With LDA, we obtain for orthorhombic HgPb3SeTe3 (Amm2, orthorhombic) a bulk modulus K of 33 GPa.
With LDA+SOC, we obtain for trigonal MoZrSe3Te (P3m1, trigonal) (remark: doubtful: it includes the strain energy of another functional's geometry) an enthalpy of formation of -0.76 eV atom⁻¹.
With HSE, we obtain for cubic Mg4TeSe3 (Pm-3m, cubic) (remark: without LO-TO splitting) a highest optical phonon frequency at Γ of 271 cm⁻¹.
Calculations on ScCdGa (P-6m2) with HSE yield a cell volume per atom of 19.8 Å³/atom.
Calculations on NiPt3Si8 (Pm-3m) with HSE yield a bulk modulus K of 164 GPa.
Calculations on SiC (P3m1) (+1.5% uniaxial strain along [11-20]) with Vashishta (force field) yield a cell volume per atom of 10.4 Å³/atom. Experiment gives unstrained SiC (24-layer polytype, R3m) a volume of 10.37 Å³/atom (diffraction).
With BEEF-vdW, we obtain for trigonal Pt2Ru (P-3m1, trigonal) an in-plane ρ0 × λ (⊥ c) of 4.638 10⁻¹⁶ Ω m² and a bulk resistivity × MFP, c direction of 6.556 10⁻¹⁶ Ω m².
With r²SCAN, we obtain for orthorhombic AuSr2 (Cmce, orthorhombic) a mass per unit volume of 4.852 g/cm^3, a mean nearest-neighbor separation of 3.103 Å, a lattice parameter a of 4.579 Å, a cell length b of 7.665 Å, a lattice constant c of 14.52 Å and an avg. NN distance at the Sr site (3 neighbors) of 3.117 Å.